Calculated properties

At the PBEsol on HSE06 bands + SOC level, chalcopyrite-type zinc silicon diphosphide ((100)-plane biaxial strain: -1%) (remark: doubtful) shows a hole mobility at 300 K (mean over directions) of 462.1 cm²/(V s), a hole mobility at 300 K (in the strained plane, on average) of 475.2 cm²/(V s) and a hole mobility at 300 K (normal to the strained plane) of 435.9 cm²/(V s). As measured, unstrained ZnSiP2 (I-42d) has a hole mobility of 25 cm²/(V s) (295 K).

At the PBEsol on HSE06 bands + SOC level, NaPd₂H (sodium palladium hydride) [No. 227] (remark: doubtful: the result may have an error that comes from the set-up or the analysis) shows a hole mobility at 300 K (mean over directions) of 27.79 cm²/(V s).

At the PBEsol on HSE06 bands + SOC level, LiNbRhTl [F-43m] (remark: doubtful: the result may have an error that comes from the set-up or the analysis) shows a hole mobility at 300 K (mean over directions) of 318.5 cm²/(V s).

According to PBEsol on HSE06 bands + SOC, Li₂InAsS₄ [No. 121] has a hole mobility at 300 K (mean over directions) of 11.80 cm²/(V s), a hole mobility at 300 K (in the basal plane) of 14.45 cm²/(V s) and a hole mobility at 300 K (along c) of 6.513 cm²/(V s).

According to PBEsol on HSE06 bands + SOC, wurtzite beryllium monosulfide has a hole mobility at 300 K (mean over directions) of 167.7 cm²/(V s), a hole mobility at 300 K (in the basal plane) of 190.9 cm²/(V s) and a hole mobility at 300 K (along c) of 121.2 cm²/(V s).

According to PBEsol on HSE06 bands + SOC, CH [P-3m1] has a hole mobility at 300 K (mean over directions) of 418.6 cm²/(V s) and a hole mobility at 300 K (in the basal plane) of 627.8 cm²/(V s).

At the PBEsol on HSE06 bands + SOC level, half-Heusler TaRhSn ((001)-plane biaxial strain: +4.5%) shows a hole mobility at 300 K (mean over directions) of 118.7 cm²/(V s), a hole mobility at 300 K (in the strained plane, on average) of 96.08 cm²/(V s) and a hole mobility at 300 K (normal to the strained plane) of 163.9 cm²/(V s).

At the PBEsol on HSE06 bands + SOC level, Ge2Si [I-4m2] (+4.5% shear strain between [001] and [110]) shows a hole mobility at 300 K (mean over directions) of 4248 cm²/(V s).